First-principles data

According to r²SCAN, orthorhombic Ag2ZnSiS4 (Pmn2_1) ((001) biaxial strain, ε = -2%) has a ΔE vs. the undeformed cell of 5.765 meV per atom and an average in-plane normal stress (+ tensile, − compressive) of -2.248 GPa. According to LDA, 4H-SiC (at 7.5 gigapascals) has a mean atomic volume of 9.8 Å³/atom. When SiC (R3m) at ambient pressure is measured, the volume is 10.33 Å³/atom (diffraction). At the HSE level, rhombohedral ordered CdSe0.6Te0.4 (R3m) (+0.75% uniaxial deformation along [0001]) shows an a of 4.453 Å, a c lattice constant of 55.11 Å, a ρ of 5.549 g/cm^3, an average nearest-neighbour interatomic distance of 2.698 Å, a shortest Se–X distance (X in the first shell) of 2.661 Å and a maximum distance from Se to its first-shell neighbors of 2.702 Å. According to r2SCAN+D3(BJ), As2Se3 (R-3m) (+2.4% biaxial strain in the (0001) plane) has a mean atomic volume of 23.4 Å³/atom. Experiment gives unstrained As2Se3 (P21/c) a volume of 25.93 Å³/atom (diffraction). According to MACE-MPA-0 (machine-learned potential), orthorhombic BaPtAlSn2 (Imm2) has a wavenumber of the lowest-lying optical phonon at the Brillouin zone centre (negative if imaginary) of 46.13 1/cm. According to PET-OMat-S (machine-learned potential), rhombohedral Sc2B (R-3m) (with the lattice vectors of Y2B) (remark: doubtful: it relaxed to a cell whose proportions differ from the given one's by over 8%) has a wavenumber of the lowest-lying optical phonon at the Brillouin zone centre (negative if imaginary) of 197.3 1/cm. According to SevenNet-l3i5 (machine-learned potential), tetragonal Pt5ZnSe (P4/mmm) has an E_f of -0.17 eV/atom. At the TPSS level, monoclinic PtSBr2 (P2_1/m) (remark: doubtful: it includes the strain energy of another functional's geometry) shows an E_f of -0.17 eV/atom. At the GGA-PBEsol level, In3Al5P6Bi2 (R3m) shows a mean atomic volume of 24.7 Å³/atom. According to LAK, tetragonal Mn2CoZn (P4mm) (at 10 gigapascals) has a total magnetic moment per atom of 1.90 μ_B/atom. At the GGA-PBEsol level, tetragonal NaBVO4 (I-4) shows a mean atomic volume of 12.2 Å³/atom. According to HSE, tetragonal HfVO4 (I4_1md) has a mean atomic volume of 11.2 Å³/atom. According to TPSSh, hexagonal ZnMoN2 (P6_3/mmc) has a computed bandgap of 0.77 eV. According to GGA-PBEsol, orthorhombic V2MoO8 (Cmm2) (+1% uniaxial deformation along [100]) has a wavenumber of the lowest-lying optical phonon at the Brillouin zone centre (negative if imaginary) of -165.4 1/cm. At the HSE level, tetragonal BeHg3S4 (I-42m) shows a wavenumber of the lowest-lying optical phonon at the Brillouin zone centre (negative if imaginary) of 34.19 1/cm. According to GGA-PBEsol, orthorhombic MoNb2TaC4 (Pmm2) has a mean atomic volume of 10.8 Å³/atom. According to r²SCAN, cubic Ta3Mo5 (Im-3m) (remark: without LO-TO splitting) has a highest Γ-point phonon frequency of 248 1/cm. At the HSE level, GeC (P42/mnm) shows a computed bandgap of 3.05 eV. At the r²SCAN level, Mg2SeTe (P3m1) (at 6 GPa) shows an a of 4.235 Å, a c lattice constant of 6.856 Å, a ρ of 3.979 g/cm^3, an average nearest-neighbour interatomic distance of 2.539 Å, a shortest Se–X distance (X in the first shell) of 2.487 Å and a maximum distance from Se to its first-shell neighbors of 2.526 Å. At the vdW-DF-C09 level, 8H-ZnS (+1.6% equibiaxial strain in (11-20), other strain components zero) shows a ΔE vs. the undeformed cell of 5.981 meV per atom and an average in-plane normal stress (+ tensile, − compressive) of 2.751 GPa. At the LDA level, orthorhombic Be2C3 (Pnnm) (+1.2% uniaxial deformation along [010]) shows a computed bandgap of 0.98 eV. At the r2SCAN+D4 level, tetragonal Au2GaBS4 (I-4) shows a computed direct band gap of 1.110 eV. At the LAK level, cubic Ti6InGaN2 (Fm-3m) (remark: doubtful: the cell and its end members may not have kept one structure) shows a formation energy referenced to the Pm-3m phases of Ti3InN and Ti3GaN of 9.705 meV per atom. According to r2SCANh, monoclinic BaAgBiTe3 (P2_1/m) has a computed direct band gap of 1.461 eV.